Simulation summary

Within r²SCAN+rVV10, vacancy-ordered double perovskite Rb2TeCl6 [Fm-3m] (remark: without LO-TO splitting) is found to have a top zone-centre optical mode of 297 cm^-1. In experiments on it, the highest zone-centre phonon is 300 cm⁻¹ (powder, Raman).